Calculated properties

Compound & Space group & System & Functional & Average volume per atom [A^3/atom] & measured \\
\hline
Bi0.733Sb1.267Te3 & R-3m & random alloy & r2SCAN+rVV10 & 33.6 & - \\
Hf$_{x}$Pt$_{1-x}$Se$_{2}$ (x = 0.857) & P$\bar{3}$m1 & randomly mixed alloy & r2SCAN+rVV10 & 24.8 & - \\
InCrSe$_{3}$ & Cmc2$_{1}$ & - & r2SCAN+rVV10 & 23.7 & - \\
Y2MoMnO7 & Fd-3m & random alloy & r2SCAN+U & 12.0 & - \\
CdPoI & C2/m & - & r2SCAN+rVV10 & 38.5 & - \\
AgHgSBr & Pmma & - & r2SCAN+rVV10 & 26.1 & volume = 26.49 Å³/atom (diffraction) \\
CaCo$_{4}$(TeO$_{3}$)$_{4}$Cl$_{2}$ & C2/c & - & r2SCAN+U+rVV10 & 15.5 & volume = 15.96 Å³/atom (296 K, diffraction) \\
BaMgAgGe$_{2}$ & I4/mmm & randomly mixed alloy & r2SCAN & 23.8 & - \\
LaTi$_{x}$Pd$_{1-x}$O$_{3}$ (x = 0.5) & Pnma & randomly mixed alloy & r2SCAN+U & 13.2 & - \\
rock-salt ScN & Fm-3m & - & r2SCAN & 11.4 & volume = 11.46 Å³/atom (diffraction) \\
Sc$_{9}$Te$_{2}$ & Cmc2$_{1}$ & - & r2SCAN & 24.0 & - \\
Ta5Ge3 & I4/mcm & - & r2SCAN & 16.5 & - \\